[r²SCAN+rVV10] nitrogen trifluoride (P6₃), (0001) surface: surface energy = 0.09 J/m2
[r²SCAN+U] Cu₂ZnO₄ (I4₁/a): density = 6.30 g/cm³, energy above competing phases = 71 meV/atom
[r²SCAN] Mg₂MnCu₃Sb₂As (Imm2): net magnetic moment = 0.00 μB/atom
[r²SCAN] MoSi₁₂As₆ (R3̄): volume = 22.0 Å³/atom
[r²SCAN] TaNbN₂ (P6̄m2): formation energy = -1.33 eV/atom
[r²SCAN] Ca₂BiTaO₆ (P2₁): volume = 13.5 Å³/atom
[r²SCAN] Au₃Hg (P6₃/mmc), (112̄0) surface: work function = 4.75 eV
[r²SCAN with independent particles and HSE06's gap, at 589 nm] LaTa7O19 (P-6c2): birefringence at 589 nm, if that lies below the direct gap = 0.076, refractive index at 589 nm, if that lies below the direct gap = 2.22
[evGW0] K₄MgBi₂ (R3̄m): computed band gap = 1.33 eV
[r²SCAN] CaAg₂GeTe₄ (I4̄2m): formation energy = -0.48 eV/atom
[r²SCAN] LuTaP₂ (P6₃/mmc): formation energy = -1.24 eV/atom
[r²SCAN] zinc diarsenide (C2/c), (111̄) surface: surface energy = 0.50 J/m2
[HSE06+D3] γ-S (P2/c): volume = 24.9 Å³/atom; vs experimental value: volume 26.34 Å³/atom (diffraction)
[r²SCAN] Ta₆WMnFe₈Sb₈ (F4̄3m): formation energy = -0.09 eV/atom
[r²SCAN] ZrO(O2) (P21/m): net magnetic moment = 0.00 μB/atom
[r²SCAN] GaSCl (Pbca), (001) surface: ionization energy = 8.16 eV
[Boltzmann equation in r²SCAN] SnGeTe2 (R3m), temperature: 300: mean lattice thermal conductivity at 300 K by the Boltzmann equation in r2SCAN = 1.47 W/(m K), lattice thermal conductivity in its worst direction at 300 K by the Boltzmann equation in r2SCAN = 0.93 W/(m K), ratio of the best direction's lattice thermal conductivity to the worst's at 300 K by the Boltzmann equation in r2SCAN = 1.86, mean width of the phonons, as a share of their frequency, at 300 K by the Boltzmann equation in r2SCAN = 3.19 %, share of the lattice thermal conductivity that is tunnelling between modes at 300 K by the Boltzmann equation in r2SCAN = 9.32 %
[G0W0 with spin-orbit coupling] LiIn₂Al₃S₈ (R3m): computed band gap = 2.57 eV
[r²SCAN] KSrTiTaO₆ (F4̄3m): formation energy = -3.17 eV/atom
[r²SCAN] BaCa6Pd3O12 (C2): shear modulus = 53 GPa, Young's modulus = 137 GPa
[GGA-PBEsol] ScFeRh₂ (P4/mmm): phonon-limited resistivity at 300 K along the best direction = 15.35 μΩ cm, size of the mean spin polarisation of a current that phonons alone scatter = 0.00 %, largest spin polarisation along any direction of a current that phonons alone scatter = 0.00 %
[r²SCAN] Na₂CrO₂ (P3̄m1), wavelength: 633, thickness: 10: redness a* = 25, yellowness b* = 41, chroma C* = 48, share of sunlight that a flat surface absorbs = 49 %, transmittance of daylight through a film 10 nm thick = 88 %, redness a* less yellowness b* = -15
[r²SCAN] CsSnBi (Imm2): formation energy = -0.38 eV/atom
[HSE] InGaN2 (Pmc21): computed least direct gap = 1.63 eV, computed band gap with spin-orbit coupling = 1.63 eV; vs experimental value: In0.5Ga0.5N (alloy, wurtzite, P63mc): band gap 1.75 eV (film, 295 K, optical absorption)
[phonons alone in r²SCAN, at 300 K] ZrTi₄InGaC₃ (R3m), spin-orbit: if heavy: phonon-limited resistivity at 300 K = 16.57 μΩ cm, mean free path of electrons at 300 K in r2SCAN, with any correction for spin-orbit coupling = 12.9 nm
[r²SCAN+rVV10] Zn2SnP2Te (I-4m2), (101) surface: surface energy = 0.80 J/m2
[r²SCAN] Ni₁₂Ga₆Si (R3̄): volume = 11.4 Å³/atom
[TASK] HfSn₂S₄ (Pbam): computed excess of the least direct gap over the band gap in TASK = 0.00 eV
[r²SCAN+U] lithium vanadium oxyfluoride (P3̄m1), temperature: 300 (remark: without scattering by spins): lattice thermal conductivity in its best direction at 300 K by the Boltzmann equation in r2SCAN+U = 9.98 W/(m K), mean lattice thermal conductivity with one isotope of each element at 300 K by the Boltzmann equation in r2SCAN+U = 7.57 W/(m K), lattice thermal conductivity along a at 300 K by the Boltzmann equation in r2SCAN+U = 9.15 W/(m K), lattice thermal conductivity along b at 300 K by the Boltzmann equation in r2SCAN+U = 9.98 W/(m K), lattice thermal conductivity along c at 300 K by the Boltzmann equation in r2SCAN+U = 3.52 W/(m K)
[HSE] Pd₂TiO₆ (P2₁/m): computed band gap = 2.59 eV
[r²SCAN, with independent particles] MoGeSi (P4/nmm): film's extinction coefficient k at 365 nm = 3.24, film's refractive index n at 365 nm = 4.16
[r²SCAN+U+rVV10] Cu(BF₄)F (P2₁/c): lowest optical vibration = 44 cm⁻¹